CoMn9N12Zn2 in P3m1, (01-12) slab | DFT (r2SCAN) | surface energy: 1.3 J/m2
BiCr2GdO6 in Pmc21 | DFT (r2SCAN) (remark: the magnetic order is undecided) | net moment: 0.0 μB/atom
CuAl2-type dimolybdenum boride | DFT (r2SCAN) | bulk modulus: 305 GPa; vs experimental value: bulk modulus 310 GPa (powder, XRD in a diamond anvil cell to 40 GPa)
Tl2Sb2O(PO4)2 in P21/c | DFT-PBEsol | energy of formation: -1.7 eV/atom